Simulation summary

formula & space group & functional & result & experiment \\
\hline
tetragonal ThRuSi3 & I4mm, #107 & DFT-r2SCAN & formation energy from the elements -0.75 eV/atom & - \\
zinc-blende FeN & F-43m & DFT-PBEsol & magnetic moment 0.00 μB per atom & - \\
delafossite CuGaO2 & - & DFT-HSE06 & theoretical E_g (direct) 3.88 eV & CuGaO2 (Pna21): band gap = 1.47 eV (powder, diffuse reflectance absorption edge) \\
rhombohedral Zr2MnFe3 & R-3m, #166 & DFT-r2SCAN & magnetic moment 1.18 μB per atom & - \\
tetragonal AgHg2AlTe4 & I-42m, #121 & r²SCAN+rVV10 & magnetic moment 0.00 μB per atom & - \\
orthorhombic TiRuO4 & Cmmm, #65 & DFT-r2SCAN & bulk modulus B 252 GPa & - \\
orthorhombic CsCu2Br3 & Cmcm, #63 & r²SCAN+rVV10 & magnetic moment 0.00 μB per atom & - \\
tetragonal FeSbO4 & I41md, #109 & DFT-HSE06 & atomic volume 11.0 Å3/atom & - \\
cubic YZr3N4 & Pm-3m, #221 & DFT-r2SCAN & bulk modulus B 239 GPa & - \\
tetragonal PbTiO4 & I41md, #109 & r²SCAN+U & bulk modulus B 186 GPa & - \\
hexagonal Al(IO3)3 & P63, #173 & derived from G0W0@HSE06 & ΔE_g (G₀W₀ − HSE06) 1.30 eV & - \\
hexagonal Ga3AlSe4 & P63mc, #186 & r²SCAN+rVV10 & shear elastic modulus 19 GPa; E-modulus 48 GPa & - \\
palmierite-type Ba3Nb2O8 & R-3m, #166 & DFT-r2SCAN & magnetic moment 0.00 μB per atom & - \\
rhombohedral Ti8C5 & R-3m, #166 & DFT-r2SCAN & theoretical density 4.58 g/cm3; ΔE vs. competing phases 21 meV per atom; atomization energy per atom 6.65 eV/atom; DOS(E_F) 0.34 per eV per atom & - \\
In3AlN4 & Cm & DFT-r2SCAN & shear elastic modulus 68 GPa; E-modulus 177 GPa & - \\
hexagonal YAlCO & P63mc, #186 & DFT-r2SCAN & shear elastic modulus 108 GPa; E-modulus 265 GPa & - \\
tetragonal Cr2Ga & I4/mmm, #139 & DFT-r2SCAN & theoretical density 7.09 g/cm3; ΔE vs. competing phases 14 meV per atom; atomization energy per atom 3.35 eV/atom; DOS(E_F) 0.23 per eV per atom & - \\
orthorhombic TiFe14Al & Cmmm, #65 & DFT-r2SCAN & bulk modulus B 160 GPa & - \\
monoclinic SiBr2Cl2 & C2/c, #15 & rev-vdW-DF2 & atomic volume 30.9 Å3/atom & - \\
monoclinic Cu2B2Se3S & C2, #5 & DFT-r2SCAN & optical dielectric constant calculated with r2SCAN 8.52 & - \\
monoclinic LiCaFeN2 & P21/c, #14 & DFT-r2SCAN & maximum on-site magnetic moment 3.11 Bohr magnetons; magnetization 0.00 T; FM stabilisation energy against the most favourable competing order -625 meV per magnetic atom & - \\
cubic CaTh3N4 & Pm-3m, #221 & r²SCAN+rVV10 & bulk modulus B 174 GPa & - \\
tetragonal TiCr2Ni9 & P4/mmm, #123 & DFT-PBEsol & maximum on-site magnetic moment 1.99 Bohr magnetons; magnetization 0.39 T; unsigned degree of spin polarisation at E_F 90 %; FM stabilisation energy against the most favourable competing order 9 meV per magnetic atom & - \\
orthorhombic GdVO3 & Pnma, #62 & r²SCAN+U & theoretical energy gap 0.88 eV & - \\